{"formula": "Sc2SeTe2", "case": "two-dimensional crystal, ΔL/L_0 = +3% along the in-plane direction orthogonal to a shortest lattice vector, other dimensions clamped", "xc": "PBEsol", "calculated E_g (direct) [eV]": 1.015}
{"formula": "wurtzite aluminium antimonide", "case": "-4.5% biaxial strain parallel to (0001)", "xc": "HSE06@PBE", "calculated E_g (direct) [eV]": 1.853, "measured": "unstrained AlSb (zincblende, F-43m): smallest direct gap = 2.3 eV (295 K, critical point E0, electroreflectance)"}
{"formula": "trigonal elemental selenium", "sg": "P3_121", "xc": "PBE+SOC", "calculated E_g (direct) [eV]": 1.126, "measured": "smallest direct gap = 1.95 eV (at an unstated temperature)"}
{"formula": "SnPtS4", "sg": "P-3m1", "case": "+0.75% biaxial strain in the (0001) plane", "xc": "PBE0", "calculated E_g (direct) [eV]": 2.710}